DFT results

trigonal In2AlAs3 in No. 156, under uniaxial strain of -3% in the [1-100] direction, other dimensions fixed | PBEsol | ⟨d_NN⟩: 2.510 Å | shortest In–neighbor distance in the first coordination shell: 2.569 Å | longest In bond length in the first coordination shell: 2.619 Å
In2Sc4AlN7 in Imm2 | MACE-MPA-0 (machine-learned potential) | cell volume per atom: 11 Å³ per atom
Fe2Co2PtNi in P4mm | EAM (force field) | Hill-averaged shear modulus G_H: 67.98 GPa | isotropic Young's modulus in the Voigt–Reuss–Hill (VRH) scheme: 183.6 GPa | single-crystal elastic constant C11: 237.0 GPa | single-crystal elastic constant C12: 192.6 GPa | single-crystal elastic constant C13: 182.7 GPa | single-crystal elastic constant C33: 246.0 GPa
AuGaSeTe in I212121 | PET-OMat-S (machine-learned potential) (remark: without LO-TO splitting) | highest optical phonon frequency at Γ: 202 cm⁻¹
diamond-structure Pb in Fd-3m | rev-vdW-DF2 (remark: without LO-TO splitting) | highest optical phonon frequency at Γ: 103 cm⁻¹
rhombohedral sodium nitrate in No. 155, applied [1-100]–[0001] shear of +6.75% | GLLB-SC | calculated bandgap energy: 5.5 eV
monoclinic PtPdSe4 in No. 14, biaxial ε_∥ = -2%, (010) plane | PBEsol | a-axis length: 5.617 Å | b lattice parameter: 5.895 Å | cell parameter along the c axis: 7.652 Å | mass density: 8.093 g/cc | ⟨d_NN⟩: 2.418 Å | shortest Pd–neighbor distance in the first coordination shell: 2.434 Å
tetragonal ordered PbHf0.5Ti0.5O3 in No. 123 | HSE06 | calculated bandgap energy: 2.9 eV
trigonal PbSi5C6 in No. 156 | GFN1-xTB (tight binding) | softest optical mode frequency at q = 0 (negative if unstable): 69.94 cm⁻¹
TiS2 in P63/mmc | PBE+D3(BJ) | cell volume per atom: 18 Å³ per atom; vs observed: TiS2 (C2/m): volume = 39.12 Å³/atom (diffraction)
trigonal CoIr in No. 164 | PBE | calculated bandgap energy: 0.0 eV
tetragonal Ca2TiSiO6 in No. 123 | rigid-ion Morse (force field) | cell volume per atom: 10 Å³ per atom; vs observed: Ca2TiSiO6 (Fm-3m): volume = 10.17 Å³/atom (diffraction)